Simulation summary

Task: estimate the SevenNet-l3i5 (machine-learned potential) result for Cd2HgZnTe4 in P3m1 (30% unlike-species pairs, P3m1 ordering).
Answer: bulk modulus 36 GPa

Task: estimate the DFT (PBE) result for ScTiO3 in R-3c.
Answer: density 4.212 g/cm³, mean distance to the nearest neighbour 2.024 Å, lattice constant a 5.411 Å, lattice constant c 13.13 Å and mean distance from the Ti site to its 6 nearest neighbours 2.021 Å

Q: What does rVV10 give for GeBiSbTe4 in R-3m?
A: The lattice constant a is 4.396 Å, the lattice constant c is 83.40 Å, the density is 6.523 g/cm³, the mean distance to the nearest neighbour is 3.071 Å, the shortest distance from Te to its first shell of neighbours is 3.058 Å and the longest distance from Te to its first shell of neighbours is 3.315 Å.

Task: estimate the DFT (PBEsol) result for ordered Ni2Ge0.25Si0.75 in Pm.
Answer: formation energy -0.55 eV per atom

Q: What does DFT (PBE) give for cubic SrTiO3 in Pm-3m (on the lattice of BaTiO3) (remark: doubtful)?
A: The hole mass (harmonic mean over directions) is 1.246 m_e.

Task: estimate the GFN1-xTB (tight binding) result for rocksalt TiN in Fm-3m (biaxially strained by +1.5% in the (001) plane) (remark: without LO-TO splitting).
Answer: highest zone-center phonon 317 cm⁻¹

Task: estimate the PBE+D2 result for Sr2MnFeO6 in P4/mmm.
Answer: density of states within about 0.2 eV of the Fermi level 0.247 states/eV per atom, spin polarisation near the Fermi level 32.58 % and largest spin moment on one atom 2.790 μB

Q: What does DFT (r2SCAN) give for Al3PAs2 in Imm2 (remark: doubtful)?
A: The electron effective mass is 0.32 electron masses.

Task: estimate the PET-MAD-S 1.6+D3(BJ) (machine-learned potential) result for rocksalt SrSe in Fm-3m (under an applied pressure of 8 GPa).
Answer: volume 26.5 Å³ per atom
Experiment gives SrSe (Fm-3m) at ambient pressure a volume of 30.23 Å³/atom (diffraction).

Q: What does GW (G₀W₀@PBE) give for Na2SbNbO6 in P4/mmm?
A: The calculated band gap is 2.43 eV.

Q: What does DFT (PBEsol) give for TiTaW2Mo4 in R-3m (biaxially strained by -0.5% in the (0001) plane)?
A: The lattice constant a is 4.432 Å, the lattice constant c is 21.95 Å, the density is 13.08 g/cm³, the mean distance to the nearest neighbour is 2.715 Å, the shortest distance from Ta to its first shell of neighbours is 2.720 Å and the longest distance from Ta to its first shell of neighbours is 2.752 Å.

Q: What does DFT (PBEsol) give for In3PAs2 in P3m1 (remark: doubtful)?
A: The shear modulus (Hill average) is 25.31 GPa, the Young's modulus (Hill average) is 66.44 GPa, the elastic constant C11 is 96.44 GPa, the elastic constant C12 is 46.47 GPa, the elastic constant C13 is 33.81 GPa and the elastic constant C33 is 109.8 GPa.